Simulation summary

compound	space group	system	theory	remark	result	experiment
ordered Ga0.25Al0.75N	P-43m	-0.75% biaxial strain in the (001) plane	evGW0@r2SCAN	-	computed minimum vertical band gap 5.069 eV	Ga0.25Al0.75N (alloy, wurtzite, P63mc): band gap = 5.25 eV (film, 300 K, deep-UV photoluminescence)
In2AlAs2Sb	I-4m2	at 3 GPa	PET-MAD-S 1.6 (machine-learned potential)	-	average lattice thermal conductivity at 300 K 9.974 W/m·K; basal-plane (⊥ c) lattice thermal conductivity at T = 300 K 11.46 W/m·K; direction-averaged lattice contribution to the thermal conductivity at 300 K with every element isotopically pure 10.00 W/m·K	-
quaternary Heusler MnCoNiSn	-	-0.5% biaxial strain in the (001) plane	HISS	-	computed band-gap energy 0.00 eV	-
Cu2NiSiO4	P2/m	-	PET-OMat-S (machine-learned potential)	-	cell volume per atom 10.3 Å3/atom	-
TaNi5	P-62m	-	MACE-MPA-0 (machine-learned potential)	-	cell volume per atom 11.9 Å3/atom	-
NaAgF6	R-3	-	SevenNet-l3i5 (machine-learned potential)	-	E_f -1.28 eV per atom	-
LaZn	Imma	-	PBEsol	-	DOS within ~0.2 eV of EF 0.846 states/eV per atom; average electron speed at the Fermi level 3.952 10⁵ m/s; intraband plasma frequency ωp (isotropic average) 4.463 eV; ρ0λ averaged over transport directions 12.59 10⁻¹⁶ Ω m²	-
Bi2SeTe2	C2/m	-	PBEsol+D3(BJ)	-	cell volume per atom 30.1 Å3/atom	-
CsCl-type RhAl	-	-1% biaxial strain in the (110) plane	rev-vdW-DF2	-	cell volume per atom 13.3 Å3/atom	-
LaZnGa	Imm2	-	PBEsol	without LO-TO splitting	ω_max(Γ) 193 cm^-1	-
CsScS2	R-3m	-	PET-OMat-S (machine-learned potential)	-	lowest q = 0 optical phonon frequency ν_opt (minus sign if imaginary) 63.86 cm^-1; average lattice thermal conductivity at 300 K 2.912 W/m·K; basal-plane (⊥ c) lattice thermal conductivity at T = 300 K 3.350 W/m·K; c-axis lattice thermal conductivity at 300 K 2.035 W/m·K; direction-averaged lattice contribution to the thermal conductivity at 300 K with every element isotopically pure 2.916 W/m·K	-
CaBr2	Fm-3m	-	PET-MAD-S 1.6+D3(BJ) (machine-learned potential)	-	E_f -2.44 eV per atom	CaBr2 (Pnnm): formation enthalpy = -682.8 kJ/mol, or -2.359 eV/atom